First-principles data

PBE+D3 run on Co-V-Ga compound Co₂VGa (Fm3̄m, cubic) finished: cell volume per atom = 11.6 Å³ per atom; vs measured: volume 12.08 Å³/atom (diffraction)
r2SCANh run on L12 In₃Tm finished: a-axis length = 4.569 Å; vs measured: a = 4.561 Å (diffraction)
r2SCAN0 run on beta-MgMoO₄ finished: calculated lowest direct bandgap = 6.52 eV; vs measured: optical gap 4.97 eV (the energy at which the edge's Urbach tails converge, from 100 to 500 K, by optical absorption, on a single crystal)
revPBE+D3 run on stannite-type Cu₂GeSe₄Zn finished: cell volume per atom = 21.3 Å³ per atom; vs measured: volume 21.73 Å³/atom (diffraction)
optB88-vdW run on Ni-Hf-Ga compound Ni₂HfGa (Fm3̄m, cubic) finished: net magnetization = 0.00 μ_B/atom
DD-RSH-CAM with spin-orbit coupling run on Tl3AsSe3 (R3m), on the r2SCAN+rVV10 structure finished: calculated band gap Eg = 0.90 eV; vs measured: band gap 1.3 eV
vdW-DF-cx run on spinel LiO₄Ti₂ (remark: without LO-TO splitting) finished: highest-frequency Γ mode without LO–TO splitting = 629 cm-1; vs measured: LiO4Ti2 (Fd-3m): highest zone-centre phonon 625.4 cm⁻¹ (film, 294 K, polarised Raman scattering)
vdW-DF-cx run on W finished: second-order elastic constant C33 = 549 GPa, second-order elastic constant C44 = 151 GPa, second-order elastic constant C66 = 151 GPa; vs measured: C44 160 GPa (bcc)
DFT-LDA run on vanadium carbide V₂C (Pbcn, orthorhombic) finished: a-axis length = 4.468 Å, unit cell dimension b = 5.633 Å, unit cell dimension c = 4.944 Å; vs measured: a = 4.57, b = 5.742, c = 5.026 Å (diffraction, on the paper's own axes)
B3LYP run on CuLaOS (P4/nmm, tetragonal) finished: formation energy per atom = -2.29 eV/atom
r2SCANh run on magnesite (CMgO₃) (R3̄c, rhombohedral) finished: cell volume per atom = 9.2 Å³ per atom; vs measured: volume 9.30 Å³/atom (diffraction)
vdW-DF-cx run on B20 GaPd finished: a-axis length = 4.895 Å; vs measured: a = 4.89 Å (powder X-ray diffraction)
r2SCAN meta-GGA run on zirconium chloride ZrCl₄ (P2/c, monoclinic) finished: calculated band gap Eg = 4.06 eV
SCAN run on body-centered tetragonal In finished: a-axis length = 3.157 Å, unit cell dimension c = 5.231 Å; vs measured: a = 3.25, c = 4.95 Å (A6, body-centred tetragonal cell)
r2SCAN+D3 run on D022 Pt₃V (I4/mmm, tetragonal) finished: formation energy per atom = -0.52 eV/atom; vs measured: formation enthalpy -110 kJ/mol (direct synthesis calorimetry at 1473 K)
B3LYP run on potassium lead chloride KPb₂Cl₅ (P2₁/c, monoclinic) (remark: without LO-TO splitting) finished: highest-frequency Γ mode without LO–TO splitting = 217 cm-1
an optimally tuned hybrid with spin-orbit coupling run on chalcopyrite CuInS2 (I-42d), on the r2SCAN structure finished: calculated lowest direct bandgap = 1.26 eV; vs measured: band gap 1.5 eV (chalcopyrite, 298 K)
revPBE+D3 run on Ir3Ge7-type Mo₃Sb₇ finished: net magnetization = 0.00 μ_B/atom
vdW-DF-cx run on α-Pt₂Si finished: formation energy per atom = -0.69 eV/atom; vs measured: formation enthalpy -190 kJ/mol (298.15 K, calorimetry)
optB86b-vdW run on C14 YOs2 (P63/mmc) finished: formation energy per atom = -0.32 eV/atom; vs measured: formation enthalpy -74.4 kJ/mol (powder, direct synthesis calorimetry at 1473 K)
BEEF-vdW run on sodium cobalt oxide Na₇Co₂O₆ (C2/c, monoclinic) finished: formation energy per atom = -1.32 eV/atom
OFR2 run on galena (PbS) (Fm3̄m, cubic) finished: bulk modulus B = 62 GPa; vs measured: bulk modulus 62 GPa (298 K, adiabatic)
revTPSS run on Ir finished: compressional wave velocity vp = 5.65 km s⁻¹, transverse speed of sound = 3.31 km s⁻¹, Debye temperature (ΘD) = 452 K; vs measured: longitudinal speed of sound 5285 m/s (polycrystal, 293 K), transverse speed of sound 3.14 km/s (cubic, 0 K), Debye temperature 425 K (fcc, 0 K)
BLYP run on Be₄H₂O₉Si₂ (Cmc2₁, orthorhombic) finished: a-axis length = 8.849 Å, unit cell dimension b = 15.624 Å, unit cell dimension c = 4.653 Å; vs measured: a = 8.713, b = 15.268, c = 4.568 Å (diffraction, on the paper's own axes)
PBE0 run on fluorite-type F₂Sr finished: Debye temperature (ΘD) = 374 K; vs measured: Debye temperature 374.7 K (fluorite, 298 K, from elastic constants, Hill average of single-crystal constants, ultrasonic pulse)
optB88-vdW run on orthorhombic AsCr finished: bulk modulus B = 85 GPa
HSE06+D3 run on δ-CsI₃Pb (Pnma, orthorhombic) finished: formation energy per atom = -1.15 eV/atom; vs measured: formation enthalpy -538.9 kJ/mol (solution calorimetry in DMSO)
vdW-DF2 run on cubic Cr₂NiO₄ finished: net magnetization = 0.57 μ_B/atom; vs measured: saturation moment per atom 0.0471 μB (spinel)
r2SCAN+U+rVV10 run on rubidium copper chloride Rb₂CuCl₄ (Cmce, orthorhombic) finished: spin magnetic moment of Cu = 0.59 Bohr magnetons
r2SCANh run on LiF (Fm-3m) finished: formation energy per atom = -3.20 eV/atom; vs measured: formation enthalpy -147.1 kcal/mol (NaCl type, 298 K)
HSEsol run on cesium potassium manganese fluoride Cs₂KMnF₆ (Fm3̄m, cubic) (remark: in the listed cell's axes, as a mean over any domains of the calculated I4/mmm structure) finished: second-order elastic constant C11 = 73.4 GPa, second-order elastic constant C12 = 21.2 GPa, second-order elastic constant C13 = 21.2 GPa, second-order elastic constant C33 = 73.4 GPa, second-order elastic constant C44 = 15.0 GPa, second-order elastic constant C66 = 15.0 GPa
MS2 run on rubidium carbide RbC₈ (Fddd, orthorhombic) finished: a-axis length = 4.940 Å, unit cell dimension b = 8.556 Å, unit cell dimension c = 22.800 Å; vs measured: a = 4.95, c = 22.78 Å (on the paper's own axes)